DFT results

GW (G0W0 from PBE) run on Ge2BiGaS5 in P3m1, No. 156 finished: calculated energy band gap = 0.7 eV
HSE06@PBE run on ordered Hf0.5Zr0.5O2 in Pc, No. 7 finished: calculated lowest direct band-gap energy E_dir = 6.304 eV
DFT-PBEsol run on wurtzite beryllium monoxide in P6_3mc, No. 186, uniaxial strain ε = +1.5% along [0001] (remark: without LO-TO splitting) finished: top zone-centre optical mode = 865 cm⁻¹; vs lab value: unstrained BeO (bromellite, P63mc): highest zone-centre phonon = 1097 cm⁻¹ (Raman)
WC run on Ba2SnTiO6 in P4/mmm finished: calculated energy band gap = 1.6 eV
PBE+D3(BJ) run on GaBO2S in Ima2, No. 46 finished: mh* (harmonic average over directions) = 3.256 m_e
LAK run on ZrMoCo6 in Pmm2, No. 25 finished: DOS within ~0.2 eV of EF = 0.933 states/eV per atom, spin polarization ratio near the Fermi energy = -37.27 %, largest atomic spin magnetic moment = 1.601 μB
DFT-PBE run on LiIO3 in P63, +2% biaxial strain in the (0001) plane, other dimensions held finished: min. optical phonon freq. at Γ (imag. as negative) = 62.46 cm⁻¹, mean high-frequency relative permittivity = 3.461, static refractive index n(0) averaged over directions = 1.860, refractive index difference ne − no = -0.153; vs lab value: unstrained LiIO3 (P63): electronic permittivity = 3.61 (in the basal plane, measured optical dielectric tensor), refractive index = 1.86 (single crystal); unstrained LiIO3 (α, P63): size of the birefringence = 0.1406 (single crystal, at 1060 nm)
DFT-PBE run on Li4Sr in P6_3/mmc, No. 194, uniaxial strain ε = -2.4% along [0001] finished: strain averaged over the two transverse directions = 0.503 %
PBE+D4 run on InGaSeTe in R3m (remark: doubtful) finished: shear modulus (VRH average) = 16.74 GPa, aggregate Young's modulus Y (VRH) = 42.37 GPa, C11 = 66.62 GPa, C12 = 20.13 GPa, C13 = 14.25 GPa, C33 = 46.07 GPa
PET-OMat-S+D3(BJ) (machine-learned potential) run on Li2ZrN2 (lithium zirconium nitride) in P-3m1, No. 164 finished: volume per atom = 10 Å³ per atom
PW91 run on Sr2HfMnO6 in P4/mmm, No. 123 (remark: not the ground state) finished: largest atomic spin magnetic moment = 2.732 μB
MS2 run on ordered HfTa0.5Nb0.5C2 in P4/mmm, No. 123 finished: DOS within ~0.4 eV of EF = 0.255 states/eV per atom